First-principles data

Q: What does DFT (r2SCAN) give for Ni₂VAl [Fm-3m]?
A: The shear modulus is 65 GPa and the modulus of elasticity is 176 GPa.

Task: estimate the DFT (r2SCAN) result for a (1 1 0)-oriented CaGa₂O₄ surface [Pna2₁].
Answer: γ_surf 0.95 J/m2

Q: What does r2SCAN+rVV10 give for a (1 0 0)-oriented SnC₆P₂H₁₈Cl₄ surface [P2₁/c]?
A: The ionization potential (IP) is 6.43 eV.

Q: What does r2SCANh give for BaNb₂O₆ [Pmc2₁]?
A: The calculated band gap Eg is 3.53 eV.
As measured, BaNb2O6 (C2221) has a band gap of 3.84 eV (powder, diffuse reflectance).

Task: estimate the DFT (r2SCAN) result for ZrWO₅ [C2/c].
Answer: r2SCAN-calculated ε_inf 3.38

Q: What does r2SCAN+rVV10 give for cubic BN?
A: The magnetic moment per atom is 0.00 Bohr magnetons per atom.

Task: estimate the the study of adsorption in HSE06 (starting from r2SCAN's structures) result for a (10-10)-oriented CaCu5-type LaCu₅ surface.
Answer: H adsorption energy (HSE06) -0.78 eV

Q: What does r2SCAN+rVV10 give for LiYb₂Cl₅ [C2/c]?
A: The bulk modulus B is 44 GPa.

Q: What does r2SCAN with spin-orbit coupling give for chalcopyrite AgGaSe₂ (temperature: 300, doping: 20)?
A: The maximum n-type power factor at 300 K (τ = 10 fs) is 1.2 μW/(cm K²), the maximum n-type power factor along the best axis at 300 K (τ = 10 fs) is 1.3 μW/(cm K²), the conductivity effective mass at a hole concentration of 10²⁰ cm⁻³ and 300 K is 0.75 mₑ, the peak thermoelectric power factor (PF) for holes at 300 K with a constant relaxation time of 10 fs is 8.3 μW/(cm K²) and the (S²σ)_max for hole doping along the highest-PF axis (CRTA, τ = 10 fs, T = 300 K) is 9.7 μW/(cm K²).

Q: What does r2SCAN+rVV10, for its lowest face give for ThSbSe [P4/nmm]?
A: The γs is 0.76 J/m2 and the work function Φ is 3.44 eV.

Task: estimate the an optimally tuned hybrid (PBE-based) result for Y₂Mo₄O₁₅ [P2₁/c].
Answer: tuned percentage of short-range HF exchange 24.1 % and mean-square spread of the Wannier orbital chosen for optimal tuning 1.09 Å²

Task: estimate the DFT (r2SCAN) result for a (1 1 0)-oriented AgAuTe surface [C2/m].
Answer: γ_surf 0.28 J/m2

Task: estimate the DFT (r2SCAN) result for Re5Co [Cmmm].
Answer: shear modulus 168 GPa and modulus of elasticity 436 GPa

Q: What does DFT (r2SCAN) give for a (0 0 1)-oriented MoIr₂ surface [Cmcm]?
A: The work function φ is 5.09 eV.

Q: What does DFT (r2SCAN) give for Dy₅Mo₂O₁₂ [C2/m]?
A: The shear modulus is 80 GPa and the modulus of elasticity is 209 GPa.

Q: What does DFT (r2SCAN) give for Sc₂ZrN₂ [Immm]?
A: The bulk modulus B is 163 GPa.